First-principles data

With MS2, we obtain for InGa4AlP6 (P3m1) a calculated smallest valence-to-conduction band gap at the same k-point of 1.478 eV.

Calculations on ZnAl2O4 spinel (Fd-3m) with LDA yield a mean atomic volume of 9 A^3/atom. Experiment gives it a volume of 9.44 Å³/atom (diffraction).

With PW91, we obtain for ScBN2 (P4/mmm) (remark: doubtful) a near-Fermi-level density of states (DOS, window half-width ≈ 0.2 eV) of 0.163 states/eV per atom.

Calculations on a two-dimensional crystal of GeSe (germanium selenide) (+1.6% uniaxial strain along a shortest lattice vector) with PBEsol yield a CBM depth below vacuum of 3.5 eV.

With PBE, we obtain for K2BiNbO6 (Fm-3m) a lowest ω_opt(Γ) (< 0 if imaginary) of 76.18 cm⁻¹.

With MACE-MPA-0 (machine-learned potential), we obtain for AgNi4In (P-6m2) a mean atomic volume of 14 A^3/atom.

With PET-OMAD-S (machine-learned potential), we obtain for WGeO4 (Pnna) (-1% biaxial strain in the (010) plane) a strain energy Es of 1.687 meV/atom and an average in-plane stress (σxx + σyy)/2 (tensile > 0) of -2.154 GPa.

With PBE, we obtain for a two-dimensional crystal of SnSSe (remark: doubtful) a CBM depth below vacuum of 5.8 eV.

With PBEsol, we obtain for ordered Ba0.5Sr0.5ZrO3 (P4/mmm) (+2% biaxial strain in the (001) plane) an a-axis length of 4.245 Å, a c-axis lattice parameter of 8.248 Å, a D_calc of 5.623 g cm⁻³, a mean distance to the closest neighbouring atom of 2.261 Å, a d_min(Sr–first shell) of 2.923 Å and a first-shell Sr bond distance (max.) of 3.002 Å.

With PBEsol, we obtain for Na2GeO2 (C2/c) a me* of 0.81 m_e.

Calculations on AlB7N8 (Imm2) with PBE+D3(BJ) yield an a-axis length of 2.576 Å, a b-axis lattice constant of 26.62 Å, a c-axis lattice parameter of 4.530 Å, a D_calc of 2.295 g cm⁻³ and a mean distance to the closest neighbouring atom of 1.477 Å.

Calculations on rock salt potassium iodide with SevenNet-0 (machine-learned potential) yield a Voigt–Reuss–Hill shear modulus of 3.05 GPa, a Young's modulus (Voigt–Reuss–Hill average) of 8.38 GPa, an elastic constant C11 of 25.55 GPa, an elastic constant C12 of 4.14 GPa, an elastic constant C44 of 0.83 GPa and a Poisson's ratio νH in the Hill approximation of 0.376. As measured, KI (Fm-3m) has a shear modulus of 5.9 GPa (298 K, Hill average of single-crystal elastic constants, ultrasonic), a Young's modulus of 15.34 GPa (NaCl structure, polycrystal, 298 K, Voigt-Reuss-Hill average of single-crystal constants, from single-crystal elastic constants), a C11 of 27.4 GPa (single crystal), a C12 of 4.3 GPa (adiabatic), a C44 of 3.69 GPa (single crystal, 300 K) and a Poisson's ratio of 0.3.

With TPSS, we obtain for BaI2 (barium iodide) (Fm-3m) a Poisson's ratio νH in the Hill approximation of 0.326, a longitudinal sound velocity vl (polycrystalline) of 2.561 km/s, a transverse sound velocity vt of the polycrystalline aggregate of 1.301 km/s and a Debye temperature (elastic) of 119.3 K.

Calculations on CsLaZr2O6 (Amm2) with BLYP yield a calculated smallest valence-to-conduction band gap at the same k-point of 3.469 eV.

With PBEsol, we obtain for InSbO2 (R-3m) a D_calc of 6.807 g cm⁻³, a mean distance to the closest neighbouring atom of 2.450 Å, an a-axis length of 3.430 Å, a c-axis lattice parameter of 19.29 Å and an avg. NN distance at the Sb site (6 neighbors) of 2.333 Å.

Calculations on LiYF2I2 (R3m) with PBE+D3(BJ) yield an E_form of -2.5 eV atom⁻¹.